Compound & Space group & System & Functional & Computed minimum direct energy gap [eV] & experimental value \\
\hline
CsLuS2 & R-3m & - & DFT-PBEsol & 2.550 & - \\
cubic BN & - & at 4 GPa & DFT-HSE06 & 10.59 & BN (hexagonal layered, P63/mmc): smallest direct gap 6.36 eV (film, 300 K, photocurrent excitation spectroscopy) \\
half-Heusler TiNiSn & F$\bar{4}$3m, #216 & at 5 GPa & MS2 & 1.307 & - \\
Ga$_{2}$AlBN$_{4}$ & P$\bar{4}$2m, #111 & +2.25% biaxial strain in the (001) plane & r2SCANh & 4.035 & - \\
Al$_{3}$PAs$_{2}$ & P3m1, #156 & - & HSE03 & 2.813 & - \\
B$_{3}$N$_{2}$As & I$\bar{4}$m2, #119 & -0.8% biaxial strain in the (001) plane & AM05 & 0.897 & - \\
cubic GaP & - & +1.6% biaxial strain in the (001) plane, other dimensions held & DFT-PBE & 1.244 & unstrained GaP (F-43m): smallest direct gap 2.74 eV \\
Al$_{2}$PAs & P3m1, #156 & +3.6% biaxial strain in the (0001) plane, other dimensions held & DFT-PBEsol & 1.379 & - \\
α-GeTe & R3m, #160 & -1% uniaxial strain along [1-100] & PBEsol0 & 1.635 & - \\
ZnSe & F$\bar{4}$3m, #216 & on the lattice of ZnS & HSE06@PBE & 3.176 & unstrained ZnSe (wurtzite, P63mc): band gap 2.83 eV (300 K) \\
YGaN$_{2}$ & P3m1, #156 & - & DFT-PBEsol & 1.128 & - \\
antifluorite Be$_{2}$C & - & at 20 GPa & GW (G0W0@PBE) & 5.512 & - \\
B1 SrSe & - & -1.6% uniaxial strain along [110] & PBE0@PBE & 4.328 & unstrained SrSe (NaCl structure, Fm-3m): smallest direct gap 4.47 eV (2 K, at X) \\
SrCd$_{2}$P$_{2}$ & P$\bar{3}$m1, #164 & - & HSEsol & 1.544 & band gap 1.29 eV (a direct gap, at 298 K, by photoluminescence, on a powder) \\
GaBNP & P3m1, #156 & +3.6% biaxial strain in the (0001) plane, other dimensions held & HSE06@PBE & 1.051 & - \\
In$_{2}$AlPAs$_{2}$ & I$\bar{4}$m2, #119 & - & SCAN & 0.968 & - \\